DFT results

| crystal | symmetry | case | experiment | theory | cell volume per atom [Å3/atom] |
|---|---|---|---|---|---|
| UCo₄Sn | F-43m | - | - | HSE06 | 13 |
| Cu2MnHfS4 | I-42m | -1% biaxial strain in the (010) plane | - | HSE06 | 21 |
| NiAs-type scandium monotelluride | - | - | - | PBEsol | 24 |
| C₁₄H₆Br₂O₂ | P-1 | at 4 GPa | C14H6Br2O2 (P-1) at ambient pressure: volume 11.91 Å³/atom (100 K, diffraction) | r2SCAN+D3(BJ) | 10 |
| Hf6Co4Cu5Au | Amm2 | -2.4% uniaxial strain along [001] | - | HSE06 | 16 |
| Hf₂TiS₄Se₂ | Cm | +1% biaxial strain in the (001) plane | - | HSE06+D3 | 23 |
| TiW2Mo4Al | R3m | - | - | r2SCAN | 16 |
| Ba₂SnGeO₆ | P4/mmm | +1.2% biaxial strain in the (001) plane | - | rigid-ion Morse (force field) | 13 |
| In2Al5P6As | R3m | +0.75% biaxial strain in the (11-20) plane | - | r2SCAN | 22 |
| PbZn₂STe₂ | Imm2 | - | - | PET-OMat-S (machine-learned potential) | 31 |
| KBa2BiO5 | Immm | -0.5% biaxial strain in the (010) plane | - | r2SCAN | 19 |
| TiPdSi | P-62m | - | - | MACE-MPA-0 (machine-learned potential) | 15 |
| Co₄RuNi | P-6m2 | - | - | PBEsol | 11 |
| Hf8NiPd | P4/mmm | -1% uniaxial strain along [110] | - | MACE-MPA-0 (machine-learned potential) | 20 |
| FeCo₂B | Pnma | -1% biaxial strain in the (100) plane | - | MACE-MPA-0 (machine-learned potential) | 9 |
| AlB2-type titanium diboride | P6/mmm | - | volume 8.55 Å³/atom (diffraction) | SevenNet-0 (machine-learned potential) | 9 |
| Sr₂Pd₂SiGe₅ | Amm2 | - | - | MACE-MPA-0 (machine-learned potential) | 21 |
| In₃Al₃P₂As₄ | P3m1 | - | - | optB88-vdW | 25 |
| Ca5Pt2Sn | I4/mcm | - | - | PBEsol | 27 |
| L12-ordered Au₃Cu | - | +1% biaxial strain in the (111) plane | unstrained Au3Cu (Pm-3m): volume 17.07 Å³/atom (diffraction) | r2SCAN | 16 |
| SnBi₄S₇ | Cm | -3% uniaxial strain along [100] | - | r2SCAN | 26 |
| Cu₂ZnGeS₃Te | P1 | - | - | r2SCAN | 21 |
| TiAgGe₂ | P4/nmm | - | - | PET-MAD-S 1.6 (machine-learned potential) | 17 |
| RuCo₂NiPtAl₅ | Amm2 | - | - | r2SCAN | 12 |